Calculated properties

1. B6P in R-3m, on the r2SCAN structure: an optimally tuned hybrid calculated least direct gap 3.71 eV
2. D03-ordered Fe3Al: HSEsol formation energy -0.11 eV per atom [experimental value: formation enthalpy = -78 kJ/mol (assessed experimental data)]
3. LiIO3 in P63: PBE calculated least direct gap 3.79 eV
4. cotunnite (PbCl2): optB88-vdW lattice constant a 7.626 Å, lattice constant b 4.554 Å, lattice constant c 9.144 Å [experimental value: a = 7.608, b = 4.525, c = 9.03 Å (diffraction, on the paper's own axes)]
5. CrP4 in #15: vdW-DF3-opt2 spin moment of Cr 0.00 μB
6. Pb3(B3O7)(NO3) in Pnma: PBE lattice constant a 10.685 Å, lattice constant b 8.216 Å [experimental value: a = 10.348, b = 7.891, c = 11.212 Å (293 K, diffraction, on the paper's own axes)]
7. BaSm2ZnO5 in Pnma: HSE06+D3 static dielectric constant 20.1 [experimental value: static permittivity = 18.5 (ceramic, microwave frequency (GHz))]
8. Ni2Mo3O8 in #186: LAK formation energy -1.94 eV per atom
9. hcp Tb in P63/mmc: rev-vdW-DF2 elastic constant C33 85.8 GPa, elastic constant C44 21.7 GPa, elastic constant C66 25.2 GPa [experimental value: C33 = 74.4 GPa (single crystal), C44 = 21.8 GPa (hexagonal, single crystal, 298 K)]
10. strontianite (SrCO3): PBE0 calculated band gap 7.26 eV
11. zinc-blende BeSe in F-43m: revPBE+D3 lattice constant a 5.073 Å [experimental value: a = 5.139 Å (sphalerite, 298 K)]
12. Cs4Ge(P2Se6)2 in #29: r2SCAN+D3 formation energy -0.69 eV per atom
13. Ba4Ge3S9Cl2 in P63: LAK lattice constant a 9.973 Å, lattice constant c 12.246 Å [experimental value: a = 9.82, c = 12.054 Å (hexagonal)]
14. Rb3Sb2Br9 in #164: revPBE+D3 lattice constant a 7.827 Å, lattice constant c 9.685 Å [experimental value: a = 7.939, c = 9.718 Å (diffraction)]
15. orthorhombic EuF3: RPBE (remark: it relaxed far from the starting structure) net magnetic moment 1.50 μB per atom
16. cassiterite (SnO2): PET-OMat (a learned potential that was trained on PBE), at its own relaxed structure and not DFT's formation energy -1.64 eV per atom [experimental value: formation enthalpy = -138.8 kcal/mol (rutile)]